Calculated properties

crystal & space group & theory & remark & result & measured \\
\hline
BeO & Pm-3n & r2SCAN meta-GGA & - & Bader volume averaged over Be sites 1.4 Å^3; Bader volume averaged over O sites 15.2 Å^3 & - \\
Sr3GeS4 & No. 47 & r2SCAN+rVV10 & - & nearest-neighbour Ge–S distance 2.85 Å; nearest-neighbour Sr–S distance 2.91 Å & - \\
C10H18O4Sn2 & No. 2 & HSE06 hybrid DFT & - & calculated lowest direct bandgap 4.46 eV; calculated Eg^SOC 4.46 eV; calculated minimum direct band gap with spin-orbit coupling 4.46 eV & - \\
PaAc2Rb3Te6 & No. 12 & r2SCAN+rVV10 & - & Fermi-level DOS projected onto Ac 6d orbitals (per eV per Ac atom) 0.60; Fermi-level DOS projected onto Ac 5f orbitals (per eV per Ac atom) 0.032; Fermi-level DOS projected onto Pa 6d orbitals (per eV per Pa atom) 0.44; Fermi-level DOS projected onto Pa 5f orbitals (per eV per Pa atom) 3.23; Fermi-level DOS projected onto Te 5s orbitals (per eV per Te atom) 0.004; Fermi-level DOS projected onto Te 5p orbitals (per eV per Te atom) 0.049 & - \\
Ag9Pd3Ba & No. 12 & r2SCAN meta-GGA & - & plasma energy ħω_p 4.60 eV; rms Fermi velocity ⟨v_F²⟩^(1/2) 7.14 ×10⁵ m/s; ρλ 17.6 ×10⁻¹⁶ Ω m²; ωp,min 4.47 eV; maximum plasma frequency 4.84 eV; ρλ along the most favorable axis 15.7 ×10⁻¹⁶ Ω m² & - \\
CuLuBaSe3 & No. 63 & r2SCAN+rVV10 & - & energy separation between the two highest valence bands 0.03 eV & - \\
ZrPu3Li4S8 & No. 166 & r2SCAN meta-GGA & - & D(EF) 0.48 per eV per atom & - \\
SrPd4Bi12 & Im-3 & r2SCAN+rVV10 & - & reflectance at 450 nm 59 %; reflectance at 550 nm 62 %; reflectance at 633 nm 66 %; reflectance at 650 nm 66 % & - \\
Al4RhRu3 & No. 139 & r2SCAN meta-GGA & - & ρ × λ (worst axis) 9.69 ×10⁻¹⁶ Ω m² & - \\
SnSrP & No. 129 & r2SCAN+rVV10 & metallic, and in good metals electrons carry most of the heat & Wiedemann–Franz estimate of the electron thermal conductivity in r2SCAN at 300 K 16 W m⁻¹ K⁻¹; Pugh's ratio B/G 1.81; longitudinal wave velocity 4.21 km s⁻¹; S-wave velocity VS 2.37 km s⁻¹; average sound speed v_avg 2.64 km s⁻¹; Debye temperature TD 258 K; minimal lattice thermal conductivity (k_min) 0.54 W m⁻¹ K⁻¹ & Debye temperature 246 K (tetragonal CaGaN type, single crystal, calorimetric, relaxation calorimetry) \\
SnFe2CsCl8 & No. 12 & r2SCAN+U+rVV10 & - & principal EFG component Vzz at the Sn site -6.16 ×10²¹ V/m²; ηQ(Sn) 0.52 & - \\
Fe4HfSi2 & No. 58 & r2SCAN meta-GGA & - & ⟨q_Bader⟩(Hf) 1.70 e; ⟨q_Bader⟩(Fe) -0.12 e; ⟨q_Bader⟩(Si) -0.61 e & - \\
Co3Pr2Ge5 & No. 72 & r2SCAN meta-GGA & - & D(EF) 0.52 per eV per atom & - \\
AgPtPd6 & No. 225 & r2SCAN meta-GGA & - & density of states at the Fermi energy including spin-orbit interaction 1.43 per eV per atom & - \\
InCaP & No. 62 & r2SCAN+rVV10 & - & electron density-of-states effective mass 2.6 m_0; effective density of states for electrons at T = 300 K 1e+20 per cm³; ΔE to next CB 0.00 eV; effective mass (holes) 0.23 m_0; hole DOS mass mdh 0.80 m_0; effective DOS Nv (T = 300 K) 1.8e+19 per cm³ & - \\
CeCm5N6 & C2/m & HSE06 hybrid DFT & - & calculated bandgap energy 0.00 eV & - \\
TaS4I & No. 15 & r2SCAN+rVV10 & - & ΔHf -0.61 eV/atom & - \\
Cs8HBr4Cl3 & No. 166 & r2SCAN+rVV10 shifted to the HSE06 gap & - & static refractive index n(0) 1.61; ε∞ 2.61; 589 nm refractive index 1.64; birefringence in the long-wavelength limit 0.002; 589 nm birefringence 0.003; Abbe number Vd 34 & - \\
SnIrTi6 & No. 200 & r2SCAN meta-GGA & - & atomic volume 16.6 Å³/atom & - \\
Mn2CaSrO6 & No. 121 & r2SCAN+U & - & magnetization M 0.00 Bohr magnetons per atom & - \\
Ba2Mg3In4Ga & P-4m2 & r2SCAN meta-GGA & - & plasma energy ħω_p 4.18 eV; rms Fermi velocity ⟨v_F²⟩^(1/2) 7.05 ×10⁵ m/s; ρλ 21.1 ×10⁻¹⁶ Ω m²; ωp,min 2.48 eV; maximum plasma frequency 4.81 eV; ρλ along the most favorable axis 16.3 ×10⁻¹⁶ Ω m² & - \\
ZrTeSeS & P21/m & r2SCAN+rVV10 & - & ρ × λ (worst axis) 877 ×10⁻¹⁶ Ω m² & - \\
SnNiDy & No. 62 & r2SCAN meta-GGA & - & ρ × λ (worst axis) 24.7 ×10⁻¹⁶ Ω m² & - \\
InAu2Ba & No. 166 & r2SCAN meta-GGA & - & interband contribution to ε2 at 3 eV 6.0; interband contribution to ε2 at 5 eV 4.8 & - \\